Formula & Symmetry & measured & Theory & Average volume per atom [Å3/atom] \\
\hline
Al4Zn4Mg5 & #87 & - & r²SCAN & 18 \\
AuK2Br4 & #123 & - & WC & 34 \\
Pt3Ni2Co2Mn & #8 & - & r²SCAN & 13 \\
NiPd2 & #2 & - & PBEsol & 13 \\
Ni2SnS4 & Fd-3m & - & r²SCAN & 18 \\
Cu2Co5 & #12 & - & r²SCAN & 11 \\
CuAu3 & #166 & CuAu3 (Pm-3m): volume = 15.58 Å³/atom (diffraction) & EAM (force field) & 16 \\
Sc3GeS2 & P-3m1 & - & PBEsol & 18 \\
Sn6V6Hf & #191 & - & PET-MAD-S 1.6 (machine-learned potential) & 18 \\
Pd2CuBaO4 & #40 & - & MACE-MPA-0 (machine-learned potential) & 13 \\
Zn2KCsAs2 & #164 & - & HSE06 & 29 \\
Al8Ru3FeTi4 & #215 & - & AM05 & 14 \\
HgZnTe2 & Pna21 & - & PET-MAD-S 1.6 (machine-learned potential) & 32 \\
RuC2 & #59 & - & vdW-DF3-opt1 & 10 \\
Ga2In3As4Sb & #8 & - & HSE06 & 27 \\
Fe & Fm-3m & Fe (Im-3m): volume = 11.76 Å³/atom (298 K, diffraction) & MEAM (force field) & 12 \\
Ni4La3Si2 & #12 & - & r²SCAN & 20 \\
hcp Li & #194 & volume = 21.34 Å³/atom (78 K, diffraction) & HSE06 & 21 \\
Al6CuNiPt2 & #156 & - & PBEsol & 15 \\
VHfO4 & #26 & - & PET-OMat-S (machine-learned potential) & 19 \\
Cs3PSe3 & #160 & - & SevenNet-0 (machine-learned potential) & 41 \\
orthorhombic perovskite ZnGeO3 & - & - & HSE06 & 9 \\
ThCr2Si2-type Ru2BaAs2 & - & - & r²SCAN & 22 \\
In3Pd2Sc3 & #189 & - & r²SCAN & 20 \\